{"compound": "L10 GaTi", "method": "r²SCAN", "ρ_ph(300 K) along the best-conducting direction (r2SCAN) [micro-ohm cm]": 12.23, "r2SCAN electrical resistivity anisotropy ratio (max/min)": 2.19, "r2SCAN electron-phonon resistivity at 77 K in the Ziman approximation [micro-ohm cm]": 1.85, "phonon-limited temperature coefficient of resistivity α (r2SCAN, 300 K) [% per K]": 0.379, "Drude relaxation time at 300 K (r2SCAN) [fs]": 12.8, "Drude plasma frequency calculated with r2SCAN [eV]": 5.06}
{"compound": "Nb4AlGeC2", "space_group": "P-6m2", "method": "r²SCAN", "line resistivity at 8 nm linewidth and 300 K (square cross-section, r2SCAN) [micro-ohm cm]": 25.1}
{"compound": "Li2HgZn", "space_group": "Fm-3m", "method": "r2SCAN+rVV10", "cell volume per atom [Å3/atom]": 16}
{"compound": "K2PdTe2", "space_group": "Immm", "method": "HSE06", "calculated smallest direct gap [eV]": 1.72}
{"compound": "BaSiN2", "space_group": "I-42d", "method": "r²SCAN", "total magnetic moment per atom [μB per atom]": 0.0}
{"compound": "tetragonal AsNb", "space_group": "I4₁md", "method": "vdW-DF3-opt2", "cell volume per atom [Å3/atom]": 17, "experimental value": "volume 17.39 Å³/atom (diffraction)"}
{"compound": "tetragonal InIr₂Sc", "space_group": "P4/mmm", "method": "PBEsol", "cell volume per atom [Å3/atom]": 16}
{"compound": "orthorhombic ordered TiZnGa₀.₅Al₁.₅", "space_group": "Cmmm", "method": "r²SCAN", "ρ_ph(300 K) along the best-conducting direction (r2SCAN) [micro-ohm cm]": 6.77, "r2SCAN electrical resistivity anisotropy ratio (max/min)": 1.21, "r2SCAN electron-phonon resistivity at 77 K in the Ziman approximation [micro-ohm cm]": 0.66, "phonon-limited temperature coefficient of resistivity α (r2SCAN, 300 K) [% per K]": 0.403, "Drude relaxation time at 300 K (r2SCAN) [fs]": 26.3, "Drude plasma frequency calculated with r2SCAN [eV]": 4.95}
{"compound": "Na2SnO3", "space_group": "C2/m", "method": "r²SCAN", "ε_∞": 3.21}
{"compound": "monoclinic Cl₃RbSn", "space_group": "P2₁/c", "method": "HSE06", "calculated band gap [eV]": 3.6}
{"compound": "C15 HfZn₂", "space_group": "Fd3̄m", "method": "r²SCAN", "heat of formation [eV atom⁻¹]": -0.3}
{"compound": "hexagonal Li₂Sb", "space_group": "P6̄2m", "method": "r²SCAN", "intermediate-to-maximum principal plasma frequency ratio": 0.09}
{"compound": "Ga₃O₁₂Sc₂Y₃ garnet", "method": "r²SCAN", "remark": "without LO-TO splitting", "top zone-centre optical mode [1/cm]": 739}
{"compound": "SrPtSn", "space_group": "Pnma", "method": "r²SCAN", "width of the photon-energy range with indefinite permittivity [eV]": 0.00, "chroma in the L*a*b* color space": 9, "L* value": 71, "color coordinate a*": 9, "yellowness (b*)": 1, "lowest principal plasma energy [eV]": 2.85}
{"compound": "Ca4Cd3H", "space_group": "I-4m2", "method": "PBEsol", "phonon contribution to the resistivity at T = 300 K along the best-conducting axis [micro-ohm cm]": 17.21, "resistivity anisotropy ρ_max/ρ_min": 10.97, "resistivity due to phonon scattering at 77 K, calculated with Ziman's formula [micro-ohm cm]": 5.09, "temperature coefficient of resistivity (TCR) due to electron-phonon scattering at 300 K [% per K]": 0.36, "electron momentum relaxation time at 300 K (Drude model) [fs]": 13.9, "plasma frequency (PBEsol) [eV]": 3.77}
{"compound": "cubic Cs₂F₆Hf", "space_group": "Fm3̄m", "method": "r2SCAN, of the electrons alone, at long wavelengths", "optical refractive index": 1.434, "birefringence magnitude": 0.000}
{"compound": "cubic Hg₆TbTl", "space_group": "Fm3̄m", "method": "r²SCAN", "remark": "4f moments left out", "total magnetic moment per atom [μB per atom]": 0.0}
{"compound": "monoclinic ClMoNbO₅", "space_group": "Pm", "method": "r2SCAN+rVV10", "heat of formation [eV atom⁻¹]": -2.3}
{"compound": "orthorhombic BaCeO₃", "space_group": "Pnma", "method": "r²SCAN", "crystallographic density D_x [g/cm3]": 6.30, "energy above the convex hull of competing phases [meV per atom]": -39, "energy of cohesion [eV atom⁻¹]": 6.33, "experimental value": "density 6.355 g/cm³ (perovskite type, X-ray cell volume)"}
{"compound": "rutile F₂Mg", "space_group": "P4₂/mnm", "method": "r²SCAN", "ε_∞": 1.95, "lowest Γ-point optical vibrational wavenumber [1/cm]": 85, "highest zone-centre phonon wavenumber with the longitudinal-optical (LO) correction [1/cm]": 623, "experimental value": "electronic permittivity 1.9 (rutile)"}
{"compound": "CNOF5", "space_group": "Cm", "method": "rev-vdW-DF2", "crystallographic density D_x [g/cm3]": 1.92, "energy above the convex hull of competing phases [meV per atom]": 14}
{"compound": "KBi2VO6", "space_group": "P1", "system": "no spin", "method": "r²SCAN", "crystallographic density D_x [g/cm3]": 6.47, "energy of cohesion [eV atom⁻¹]": 4.53}
{"compound": "tetragonal TaTiZn", "space_group": "I4mm", "method": "r²SCAN", "heat of formation [eV atom⁻¹]": 0.0}
{"compound": "orthorhombic O₅PV", "space_group": "Pnma", "method": "r²SCAN", "crystallographic density D_x [g/cm3]": 2.79, "energy above the convex hull of competing phases [meV per atom]": 18, "energy of cohesion [eV atom⁻¹]": 5.59}